{"compound": "Au4Hg3Zn", "space_group": "P4/mmm", "method": "r2SCAN", "V/N [Å^3/atom]": 18.6}
{"compound": "Rb₁₀O", "space_group": "P4/mmm", "method": "r2SCAN", "V/N [Å^3/atom]": 96.1}
{"compound": "HfTa₂Nb", "space_group": "F4̄3m", "method": "r2SCAN", "V/N [Å^3/atom]": 18.8}
{"compound": "SrLaZnTl", "space_group": "F4̄3m", "method": "r2SCAN", "V/N [Å^3/atom]": 30.2}
{"compound": "Na2TaNbO4", "space_group": "Pmma", "method": "r2SCAN", "V/N [Å^3/atom]": 10.9}
{"compound": "RbCuS", "space_group": "P63/mmc", "method": "HSE06", "V/N [Å^3/atom]": 23.8}
{"compound": "LaV₃O₉", "space_group": "P2₁/m", "method": "r2SCAN", "V/N [Å^3/atom]": 13.3}
{"compound": "SrHgO₂", "space_group": "R3̄m", "method": "r²SCAN+rVV10", "V/N [Å^3/atom]": 19.9, "expt.": "SrHgO2 (P3221): volume 20.14 Å³/atom (diffraction)"}
{"compound": "Sc₄Tc₂AlSi", "space_group": "P4/mmm", "method": "r2SCAN", "V/N [Å^3/atom]": 17.4}
{"compound": "ordered Hg₀.₅Cd₀.₅Te", "space_group": "P3m1", "method": "r2SCAN", "V/N [Å^3/atom]": 35.3}
{"compound": "alpha-As2Te3", "space_group": "C2/m", "method": "r²SCAN+rVV10", "V/N [Å^3/atom]": 29.3, "expt.": "volume 28.25 Å³/atom (diffraction)"}
{"compound": "Pt₃SnO₈", "space_group": "P2/m", "method": "HSE06", "V/N [Å^3/atom]": 11.0}
{"compound": "Cu₂InAlSeS₃", "space_group": "P1", "method": "r2SCAN", "V/N [Å^3/atom]": 20.5}
{"compound": "Ba₃NiO₄", "space_group": "R3̄", "method": "r²SCAN+U", "V/N [Å^3/atom]": 18.5}
{"compound": "Rb₂CdZn₂GeTe₆", "space_group": "P2₁2₁2₁", "method": "r2SCAN", "V/N [Å^3/atom]": 34.6}
{"compound": "CrNbO4", "space_group": "P2/c", "method": "r²SCAN+U", "V/N [Å^3/atom]": 10.7}